Calculated properties

Calculations on NaBiF2Br2 [P4mm, tetragonal] ((001)-plane biaxial strain: +2%) with GW (G₀W₀@PBE) yield a calculated smallest direct gap of 3.187 eV.
Calculations on ordered GeS0.125Se0.875 [Pm, monoclinic] (under uniaxial strain of +2.4% in the [010] direction, other dimensions fixed) with HSE06@PBE yield a calculated smallest direct gap of 1.497 eV.
Calculations on ordered W0.5Mo0.5Te2 [P-6m2, hexagonal] ((0001)-plane biaxial strain: -0.8%) with GLLB-SC yield a calculated smallest direct gap of 1.262 eV.
Calculations on CsAgO [I4/mmm, tetragonal] (initial structure: I-4m2) with HSE06@PBE yield a calculated smallest direct gap of 2.954 eV.
With GLLB-SC, we obtain for t-zirconium(IV) oxide a calculated smallest direct gap of 7.260 eV. Experiment gives ZrO2 (tetragonal, P42/nmc) a smallest direct gap of 5.87 eV (film, nanostructure, 5 nm layers in Al2O3 nanolaminate, Al2O3 absorption subtracted, optical transmission and reflection).
With GW (G₀W₀@PBE), we obtain for LaH2F [P6/mmm, hexagonal] (remark: doubtful: the step to a band edge, which was taken from another method's bands, may not hold here) a calculated smallest direct gap of 3.608 eV.
With DFT-PBE, we obtain for titanium(IV) selenide (TiSe2) [Pca21, orthorhombic] (under an applied pressure of 2 GPa) (remark: doubtful: the gap is so narrow that the bands may be crossed or inverted) a calculated smallest direct gap of 0.251 eV. Experiment gives TiSe2 (P-3c1) a band gap of 0.11 eV (film, 2 layers, 10 K, ARPES).
With GFN1-xTB (tight binding), we obtain for a 2D sheet of MoSSe a calculated smallest direct gap of 1.365 eV.
Calculations on wurtzite cadmium monosulfide [P63mc, hexagonal] with DFT-HSE06 yield a calculated smallest direct gap of 2.141 eV. When CdS (P63mc) is measured, the band gap is 2.4 eV (295 K).
With GW (G₀W₀@PBE), we obtain for gallium monophosphide (GaP) a calculated smallest direct gap of 2.454 eV. Experiment gives it a smallest direct gap of 2.78 eV (298 K, at zone centre).
Calculations on sinoite (disilicon dinitride oxide) ((001)-plane biaxial strain: -0.5%) with PBE0@PBE yield a calculated smallest direct gap of 7.215 eV.
Calculations on ordered Mg0.6Zn0.4O [R-3m, rhombohedral] with DFT-HSE06 yield a calculated smallest direct gap of 4.428 eV.
With HSE06@PBE, we obtain for RbN3 [P4/mmm] a calculated smallest direct gap of 4.963 eV.
With DFT-r2SCAN, we obtain for Ga3Al2P5 [R3m] a calculated smallest direct gap of 2.316 eV.
Calculations on tetragonal SrTiO3 [I4/mcm] with DFT-PBE yield a calculated smallest direct gap of 2.025 eV. In the lab, it shows a band gap of 3.26 eV (perovskite, single crystal, 3 K, optical absorption).
Calculations on CuGaSTe [I212121] (-2.4% biaxial strain in the (010) plane) with HSEsol yield a calculated smallest direct gap of 1.172 eV.
With HSE06@PBE, we obtain for Mg2GeO2S2 [Cm] a calculated smallest direct gap of 2.164 eV.
Calculations on wurtzite AlN [P63mc] (+1% uniaxial strain along [0001]) with PBE0 yield a calculated smallest direct gap of 6.268 eV. In the lab, unstrained AlN (wurtzite, P63mc) shows a band gap of 6.2 eV (300 K, direct).
Calculations on BaPbS2 [R-3m, rhombohedral] with GW (G₀W₀@PBE) yield a calculated smallest direct gap of 2.476 eV.
With DFT-PBE, we obtain for MgCd2ZnO4 [P3m1, trigonal] ((10-10)-plane biaxial strain: -2.4%) a calculated smallest direct gap of 0.186 eV.
Calculations on RbAu3S2 [C2/m, monoclinic] (under uniaxial strain of -2.25% in the [010] direction, other dimensions fixed) with DFT-PBE yield a calculated smallest direct gap of 1.393 eV.
Calculations on a 2D sheet of molybdenum(VI) sulfide (MoS3) with DFT-HSE06 (remark: doubtful: the cells may differ in a second way, such as a distortion that only some of them made, so their differences needn't come from the stated change) yield a calculated smallest direct gap of 2.240 eV.
With DFT-PBE, we obtain for AlBN2 [Amm2, orthorhombic] (under an applied pressure of 6 GPa) a calculated smallest direct gap of 2.807 eV.
With DFT-PBE, we obtain for tetragonal tungstia [P4/nmm, tetragonal] ((110)-plane biaxial strain: -2%) a calculated smallest direct gap of 0.620 eV. Experiment gives unstrained WO3 (P21/c) a smallest direct gap of 3.5 eV (direct optical gap, photoelectrochemical).